We ran HISS on Zn2Ir4TaHf [P4/mmm] and found that its calculated energy gap is 0.00 eV.

We ran optB88-vdW on KNbO3 [Amm2] (+1.6% biaxial strain in the (010) plane, other dimensions held) and found that its calculated energy gap is 2.03 eV.

When ZrLaNaO4 [P4/nmm] is calculated with TASK, the calculated energy gap is 4.69 eV.

We ran PBEsol on Al3RhS6 [R-3] (uniaxial ε_[0001] = +1.6%, ε⊥ = 0) and found that its calculated energy gap is 0.98 eV.

We ran evGW0@r²SCAN on TiSrF5 [C2/c] (4.5 GPa) and found that its calculated energy gap is 4.83 eV.

When La2CaSe4 [Fd-3m] (in the unit cell of SrLa2Se4) is calculated with PBEsol, the calculated energy gap is 2.22 eV.

In experiments on Zn3MgO4 (alloy, P63mc), the band gap is 3.83 eV (film, optical absorption). We ran PBE0 on Zn3MgO4 [P3m1] (uniaxial ε_[0001] = +2.25%, ε⊥ = 0) and found that its calculated energy gap is 3.53 eV.

We ran HSE06 on CdMg2O3 [P-3m1] (-0.8% biaxial strain parallel to (10-10)) and found that its calculated energy gap is 3.52 eV.

When AlGaN2 [R3m] (4 GPa) is calculated with evGW0@r²SCAN, the calculated energy gap is 4.68 eV.

We ran PBEsol+SOC on Al3In2As3P2 [R3m] and found that its calculated energy gap is 1.18 eV.

We ran HSE06 on CsI2 [C2/m] (-2% biaxial strain in the (100) plane) and found that its calculated energy gap is 2.27 eV.

When Pb2ZnCaAs4 [I-4] is calculated with AM05, the calculated energy gap is 0.00 eV.

When C2HgN2S2 [P2_1/c] is calculated with MN12-SX, the calculated energy gap is 3.73 eV.

We ran HISS on TiSTe [R-3m] and found that its calculated energy gap is 0.00 eV.

When Hf2ZrGa3Al6 [Fmmm] is calculated with r²SCAN+SOC, the calculated energy gap is 0.00 eV.

When Au2SrBa4S7O [Cm] (+3% biaxial strain parallel to (100)) is calculated with mBEEF, the calculated energy gap is 0.73 eV.